DFT results

Within PBEsol, V2MoIr [Fm-3m] is found to have a density of states within about 0.2 eV of the Fermi level of 1.022 states/eV per atom, a shear modulus (Hill average) of 121.3 GPa, a Young's modulus (Hill average) of 317.4 GPa, an elastic constant C11 of 450.9 GPa, an elastic constant C12 of 188.3 GPa and an elastic constant C44 of 115.0 GPa.
Within PBEsol, Mg2AuGa3 [Pmm2, no. 25] (remark: doubtful) is found to have a density of states within about 0.2 eV of the Fermi level of 0.316 states/eV per atom.
Zr6CuGa [Pm-3, no. 200] was studied in PBEsol, where its density of states within about 0.2 eV of the Fermi level equals 0.863 states/eV per atom, its shear modulus (Hill average) equals 55.82 GPa, its Young's modulus (Hill average) equals 143.4 GPa, its elastic constant C11 equals 209.3 GPa, its elastic constant C12 equals 61.49 GPa and its elastic constant C44 equals 46.21 GPa.
NiCuIn [F-43m, no. 216] was studied in TM, where its density of states within about 0.2 eV of the Fermi level equals 0.524 states/eV per atom and its mean Fermi velocity equals 7.293 10⁵ m/s.
TiHgSe2 [R3m, no. 160] was studied in WC, where its density of states within about 0.2 eV of the Fermi level equals 0.268 states/eV per atom and its mean Fermi velocity equals 3.926 10⁵ m/s.
Al [Fm-3m] (-1.2% uniaxial strain along [111]) was studied in PBEsol, where its density of states within about 0.2 eV of the Fermi level equals 0.381 states/eV per atom, its mean Fermi velocity equals 14.94 10⁵ m/s, its Drude plasma energy (mean over directions) equals 12.45 eV, its Drude plasma energy (in the basal plane) equals 12.56 eV, its Drude plasma energy (along c) equals 12.24 eV and its resistivity times mean free path, ρλ (mean over directions) equals 4.961 10⁻¹⁶ Ω m². In experiments on unstrained Al (Fm-3m), the plasma energy is 14.8 eV, the plasma energy is 12.3 eV (Drude fit to optical data), the plasma energy is 14.76 eV (Drude parameter) and the product of resistivity and mean free path is 7.6 10⁻¹⁶ Ω m² (single crystal, by Fuchs' model, residual resistivity against thickness).
Sr3Ga2SnPb [Imm2] was studied in PBEsol, where its density of states within about 0.2 eV of the Fermi level equals 0.315 states/eV per atom, its shear modulus (Hill average) equals 25.57 GPa, its Young's modulus (Hill average) equals 62.59 GPa, its Poisson's ratio (Hill average) equals 0.224, its longitudinal speed of sound in a polycrystal equals 3.559 km/s and its transverse speed of sound in a polycrystal equals 2.123 km/s.
Ti4ZnAlN2 [P-6m2] was studied in r2SCAN+D3(BJ)-ATM+SOC, where its density of states within about 0.2 eV of the Fermi level equals 0.399 states/eV per atom.
Within rev-vdW-DF2, RhPd [P3m1] is found to have a density of states within about 0.2 eV of the Fermi level of 1.730 states/eV per atom and a mean Fermi velocity of 2.743 10⁵ m/s.
Within HSE06, CrB-type tantalum monoboride (sheared by +3% between the [100] and [010] axes) is found to have a density of states within about 0.2 eV of the Fermi level of 0.184 states/eV per atom, a mean Fermi velocity of 7.360 10⁵ m/s, an energy relative to the unstrained cell of 8.005 meV/atom and a shear stress of 7.686 GPa.
Within HSE06, orthorhombic PtSi [Pnma] is found to have a density of states within about 0.2 eV of the Fermi level of 0.169 states/eV per atom.
In3IrAu2 [P4/mmm] was studied in LDA, where its density of states within about 0.2 eV of the Fermi level equals 0.361 states/eV per atom.
CaZnGe [P4/nmm, no. 129] (lattice fixed to that of CaZnSn) was studied in r2SCAN, where its density of states within about 0.2 eV of the Fermi level equals 0.143 states/eV per atom, its resistivity times mean free path, ρλ (mean over directions) equals 73.24 10⁻¹⁶ Ω m² and its resistivity times mean free path, ρλ (in the basal plane) equals 51.44 10⁻¹⁶ Ω m².
LaCuIn [P6_3/mmc, no. 194] was studied in LDA (VWN), where its density of states within about 0.2 eV of the Fermi level equals 0.839 states/eV per atom.
CoPt [P4/nmm, no. 129] (lattice fixed to that of RuPt) was studied in LDA+SOC, where its density of states within about 0.2 eV of the Fermi level equals 1.140 states/eV per atom, its largest spin moment on one atom equals 1.797 μB and its largest orbital moment on one atom, in size equals 0.075 μB. In experiments on unstrained CoPt (P4/mmm), the ordered moment is 1.7 μB (powder, for Co, neutron diffraction).
Within HISS+SOC, LuAuSi [P6_3mc, no. 186] is found to have a density of states within about 0.2 eV of the Fermi level of 0.179 states/eV per atom.